DFT results

YCl in F-43m | r²SCAN+D3(BJ) (remark: doubtful: the average over energy may be far from the value at the Fermi level itself, and can even change the other way) | mean density of states in a window of roughly ±0.2 eV centred on EF 0.763 states/eV per atom
TaNbSb₂ in Imm2, #44, under biaxial strain of -0.8% in the (100) plane | GGA-PBEsol | largest Nb–ligand distance in the first coordination shell 2.779 Å | ε⊥ (normal to the (100) plane) 1.019 %
PbSb2O6-type SrSb2O6 in P-31m, -3% uniaxial strain along [0001] | LDA | calculated energy gap 2.76 eV; vs measured: unstrained SrSb2O6 (P-31m): band gap 5.0 eV (powder, optical)
CsGaS₂-mC16 in C2/c, #15, under biaxial strain of -2.4% in the (001) plane | PET-OMAD-S (machine-learned potential) | atomic volume 29.1 Å^3/atom; vs measured: unstrained CsGaS2 (C2/c): volume 30.83 Å³/atom (diffraction)
SnSi₅ in P3m1, #156 | PET-MAD-S 1.6 (machine-learned potential) | bulk elastic modulus 76 GPa
GaAl₃PAs₃ in Cm, #8 | GFN1-xTB (tight binding) | atomic volume 22.0 Å^3/atom
L12 NbRu3 in Pm-3m | GGA-PBEsol | mean density of states in a window of roughly ±0.2 eV centred on EF 1.090 states/eV per atom | average band velocity magnitude at EF 4.977 10⁵ m/s | Voigt–Reuss–Hill shear modulus 142.5 GPa | Hill-averaged Young's modulus 368.7 GPa | elastic tensor component C11 423.9 GPa | elastic tensor component C12 234.6 GPa
MoNBr in Cmmm, #65, at p = 6 GPa | revPBE | mean density of states in a window of roughly ±0.2 eV centred on EF 0.743 states/eV per atom
InGaS₂, sheet | GGA-PBEsol | lowest ω_opt(Γ) (< 0 if imaginary) 54.53 1/cm
Li₂NaGa₂ in I4/mmm, #139 | PET-OMAD-S (machine-learned potential) | elastic tensor component C44 14.06 GPa
Ru₄RhCo₃ in Pmm2, #25, under biaxial strain of +1% in the (001) plane | GGA-PBEsol | largest Co–ligand distance in the first coordination shell 2.662 Å | ε⊥ (normal to the (001) plane) -0.697 %
CoNiGeSi in P2₁, #4 | WC | mean density of states in a window of roughly ±0.2 eV centred on EF 0.450 states/eV per atom